{"formula": "Mn1 O3 Sb1", "sg": "I4mm", "xc": "rev-vdW-DF2", "magnetic moment [Bohr magnetons per atom]": 0.00}
{"formula": "Fe3 Ge2 Mo3", "sg": "Pmmm", "case": "uniaxial strain ∥ [100]: -4.5%, transverse dimensions constant", "xc": "GGA-PBE", "magnetic moment [Bohr magnetons per atom]": 0.66}
{"formula": "Hf1 O8 Ti2 V1", "sg": "Cmmm", "case": "-0.8% (010) biaxial strain", "xc": "DFT-LDA", "magnetic moment [Bohr magnetons per atom]": 0.08}
{"formula": "Au1 O4 V1", "sg": "C2/c", "xc": "PBE+U", "magnetic moment [Bohr magnetons per atom]": 0.00}
{"formula": "Br4 La1 Nd1", "case": "two-dimensional structure, strained +6% along both in-plane axes", "xc": "RPBE", "magnetic moment [Bohr magnetons per atom]": 0.71}
{"formula": "Sr2ZrRuO6", "sg": "I4/m", "case": "+2.4% biaxial strain in the (001) plane", "xc": "GGA-PBEsol", "magnetic moment [Bohr magnetons per atom]": 0.20}
{"formula": "RuCuCo", "sg": "P3m1", "xc": "GGA-PBEsol", "magnetic moment [Bohr magnetons per atom]": 0.00}
{"formula": "RuCo", "sg": "P3m1", "case": "-0.8% uniaxial strain along [0001]", "xc": "GGA-PBEsol", "magnetic moment [Bohr magnetons per atom]": 0.57}
{"formula": "Cr2 Nb1 O6", "sg": "Aea2", "xc": "PBE+U", "magnetic moment [Bohr magnetons per atom]": 0.56}
{"formula": "Co3 Cu3 Sn2", "sg": "R3m", "xc": "r2SCAN+rVV10", "magnetic moment [Bohr magnetons per atom]": 0.57}
{"formula": "Fe5 Ni1", "sg": "Cmmm", "case": "P = 7.5 GPa", "xc": "GGA-PBE", "magnetic moment [Bohr magnetons per atom]": 2.25}
{"formula": "Hf3 Mo1 Si4", "sg": "Pm", "xc": "GGA-PBEsol", "magnetic moment [Bohr magnetons per atom]": 0.05}
{"formula": "K1 La1 O6 Ru2", "sg": "Imm2", "xc": "optB88-vdW", "magnetic moment [Bohr magnetons per atom]": 0.35}
{"formula": "Eu2 Ga5 Ru3", "sg": "Ibam", "xc": "PBE+U", "magnetic moment [Bohr magnetons per atom]": 1.42}
{"formula": "Cr3 Se4", "case": "two-dimensional structure", "xc": "PW91", "magnetic moment [Bohr magnetons per atom]": 1.43}
{"formula": "TaNbMo2Co12", "sg": "P-6m2", "case": "+1% biaxial strain in the (0001) plane, other dimensions held", "xc": "GGA-PBE", "magnetic moment [Bohr magnetons per atom]": 0.28}
{"formula": "C2 Mn1 O6", "sg": "P21/c", "case": "+2.4% (001) biaxial strain", "xc": "r2SCAN+D3(BJ)", "magnetic moment [Bohr magnetons per atom]": 0.33}
{"formula": "Co1 Sc1 Ta1 V1", "sg": "P4mm", "case": "in the ScTaMnCo lattice", "xc": "r2SCAN meta-GGA", "magnetic moment [Bohr magnetons per atom]": 0.72}
{"formula": "Cr1 La2 Mg1 O6", "sg": "P-1", "xc": "r2SCAN meta-GGA", "magnetic moment [Bohr magnetons per atom]": 0.20}
{"formula": "Co1 Mo1 Ru1 Ti3", "sg": "P4mm", "case": "+1% (001) biaxial strain", "xc": "DFT-LDA", "magnetic moment [Bohr magnetons per atom]": 0.00}
{"formula": "Fe1 Ni1", "sg": "P2/m", "xc": "GGA-PBEsol", "magnetic moment [Bohr magnetons per atom]": 1.58, "experimental value": "Fe0.5Ni0.5 (alloy, Fm-3m): saturation moment per atom = 1.65 μB (magnetisation)"}
{"formula": "K3MoF6", "sg": "Fm-3m", "case": "at 15 GPa", "xc": "GGA-PBEsol", "magnetic moment [Bohr magnetons per atom]": 0.30}
{"formula": "O6 Sc2 Ti1 Y1", "sg": "P4/mmm", "xc": "GGA-PBEsol", "magnetic moment [Bohr magnetons per atom]": 0.10}
{"formula": "Mn1 Pd1 Te2", "sg": "P-3m1", "case": "-1.5% strain applied along the [0001] axis", "xc": "LAK", "magnetic moment [Bohr magnetons per atom]": 0.91}